TiBr3 (titanium tribromide), two-dimensional crystal by WC → E_vac − EF 4.9 eV
B27-titanium monoboride by CHGNet 0.3.0 (machine-learned potential) → V/N 11 A^3/atom; vs observed: volume 10.67 Å³/atom (diffraction)
CdAs [Pbca], (001) surface, 4.1 Å film by MACE-MPA-0 (machine-learned potential) → specific surface energy 0.4 J m⁻²
orthorhombic Sc3CuAu2Si3 [Amm2, #38] by vdW-DF2 → V/N 18 A^3/atom
tetragonal CoNiSi4(100) slab [P4/nmm, #129], 7.6 Å thick layer by PET-OMat-S (machine-learned potential) → specific surface energy 1.5 J m⁻²
monoclinic Sb4Se3Te3(010) slab [C2/m, #12], 8.3 Å thick layer by PET-OMat-S (machine-learned potential) → specific surface energy 0.2 J m⁻²
Mg2Zn3O5 [Imm2], neutral Zn vacancy (site 1 of 2), 30-atom cell, from the pure elements by MACE-MPA-0 (machine-learned potential) → formation enthalpy 4.5 eV
tetragonal Bi2Se [I4_1/amd, #141] by DFT-PBEsol → density of states within about 0.4 eV of the Fermi energy 0.337 states/eV per atom
V3S4 [P63/m] by DFT-r2SCAN → cell length a 9.088 Å, unit-cell edge length c 3.235 Å, density ρ 4.034 g/cm^3, average nearest-neighbor distance 2.334 Å, closest atom–atom distance 2.316 Å; vs observed: a = 9.118, c = 3.304 Å (295 K, diffraction)
tetragonal GaAl2As3 [I-4m2, #119] by HSE06@PBE → calculated E_gap 2.0 eV
rhombohedral Li16Nb2N8O [R-3, #148], neutral copper interstitial (Cu_i), supercell size: 27 atoms, reference: pure elements by MACE-MPA-0 (machine-learned potential) → formation enthalpy 2.6 eV
orthorhombic Hf3WO8 [Cmmm, #65] by DFT-PBE → cell length a 6.850 Å, lattice parameter b 6.927 Å, unit-cell edge length c 6.358 Å, density ρ 9.327 g/cm^3, average nearest-neighbor distance 2.055 Å, closest atom–atom distance 2.022 Å
InB3P2Sb2 [R3m], (11-20) surface, 9.3 Å film by DFT-PBE → E_vac − E_VBM 4.7 eV
Mo2WTe6, two-dimensional crystal by LAK → E_vac − E_VBM 4.8 eV
tetragonal Cu2AlGaSe4 [I-4, #82], tellurium substitutional on selenium (TeSe), 1 out of 16 by DFT-PBE → cell length a 5.692 Å, unit-cell edge length c 11.25 Å, ⟨d⟩ from the doped site to its 4 NNs 2.586 Å, ΔV_atom/V_atom 1.508 %
monoclinic Al3PSb2 [Cm, #8] by PBE+rVV10L → calculated widest band gap in the vicinity of the Fermi level 0.794 eV, calculated HOMO-LUMO gap 0.794 eV